Simulation summary

According to PBE, CoNiAl$_{2}$ [P4/mmm, No. 123] has a cell parameter a of 4.057 Å and a lattice constant c of 2.895 Å. At the PBE level, silicon substituting for boron in GaAlBAs$_{3}$ [C222$_{1}$, No. 20] (sublattice concentration 1/4) shows a cell parameter a of 5.607 Å, a cell length b of 16.16 Å, a lattice constant c of 5.538 Å, a mean distance between the dopant and its 4 nearest neighbours of 2.388 Å and a change in cell volume per atom of 4.563 %. According to PBE, manganese substituting for vanadium in ScNb$_{2}$VB$_{4}$ [Amm2, No. 38] (sublattice concentration 1/4) has a cell parameter a of 6.199 Å, a cell length b of 3.297 Å, a lattice constant c of 8.725 Å, a mean distance between the dopant and its 6 nearest neighbours of 2.311 Å and a change in cell volume per atom of -0.548 %. According to LDA, CuAu-ordered InGaSb2 [P-4m2] has a cell parameter a of 4.427 Å and a lattice constant c of 6.265 Å. According to r2SCAN, NiSi [Pmmn] (remark: doubtful: the k-mesh, or the interpolation on it, may be too coarse) has a cell parameter a of 2.950 Å and a cell length b of 3.282 Å. Experimentally, NiSi (Pmmn) has a = 3.021 Å (synchrotron powder XRD, on the paper's own axes). According to r2SCAN, Ga substituting for Si in ZrSiS [P4/nmm] (12.5% Ga) has a cell parameter a of 3.562 Å, a lattice constant c of 8.122 Å, a mean distance between the dopant and its 8 nearest neighbours of 2.686 Å and a change in cell volume per atom of 0.495 %. According to r2SCAN, MgZnO$_{2}$ [Pm, No. 6] has a cell parameter a of 5.580 Å, a cell length b of 3.227 Å, a lattice constant c of 7.882 Å, a D$_{calc}$ of 4.271 g/cm3, a mean distance to the closest neighbouring atom of 1.967 Å and a lattice parameter β (conventional cell) of 90.07 °. At the PBE+D3(BJ) level, lead substituting for antimony in SbSeI [Pnma, No. 62] (dopant: Pb, 12.5%) shows a cell parameter a of 8.661 Å, a cell length b of 4.097 Å, a lattice constant c of 10.47 Å, a mean distance between the dopant and its 5 nearest neighbours of 3.094 Å and a change in cell volume per atom of 0.692 %. At the PBE level, gold substituting for palladium (site 1 of 4) in BaPd$_{2}$SbBi [Pmm2, No. 25] (dopant: Au, 25%) shows a cell parameter a of 4.897 Å, a cell length b of 4.917 Å, a lattice constant c of 11.04 Å, a mean distance between the dopant and its 4 nearest neighbours of 2.847 Å and a change in cell volume per atom of 2.055 %. At the PBE level, zinc substituting for silver in Ag$_{2}$ClBr [R$\bar{3}$m, No. 166] (-1.5% biaxial strain in the (0001) plane (cubic {111}), 12.5% Zn substitution) shows a cell parameter a of 3.993 Å, a lattice constant c of 20.18 Å, a mean distance between the dopant and its 6 nearest neighbours of 2.840 Å and a change in cell volume per atom of -0.052 %. According to PBEsol, EuZn$_{2}$As$_{2}$ [P$\bar{3}$m1, No. 164] has a cell parameter a of 4.170 Å, a lattice constant c of 6.900 Å, a D$_{calc}$ of 6.914 g/cm3, a mean distance to the closest neighbouring atom of 2.609 Å and a mean As–neighbor distance (4 nearest neighbors) of 2.525 Å. Measurements on EuZn2As2 (P-3m1) find a = 4.213, c = 7.184 Å (trigonal, 300 K, powder XRD). According to PBE, TaPbS2 [P63/mmc] has a cell parameter a of 3.380 Å, a lattice constant c of 18.05 Å, a D$_{calc}$ of 8.415 g/cm3, a mean distance to the closest neighbouring atom of 2.608 Å and a separation of the closest pair of atoms of 2.488 Å. Measurements on TaPbS2 (P63/mmc) find a = 3.3 Å (hexagonal).